## B1 zirconium mononitride, under biaxial strain of -1.2% in the (001) plane
PET-MAD-S 1.6 (machine-learned potential) results
volume per atom: 12 Å³/atom
expt.: unstrained ZrN (Fm-3m): volume = 11.99 Å³/atom (diffraction)

## Hf2ZrGeS8 in R3m
MACE-MPA-0 (machine-learned potential) results
volume per atom: 19 Å³/atom

## MAX-phase Ti2CGe, +3% [0001] uniaxial strain
SevenNet-l3i5 (machine-learned potential) results
volume per atom: 14 Å³/atom

## InGaAs2 in P3m1
PET-OMat-S (machine-learned potential) results
volume per atom: 27 Å³/atom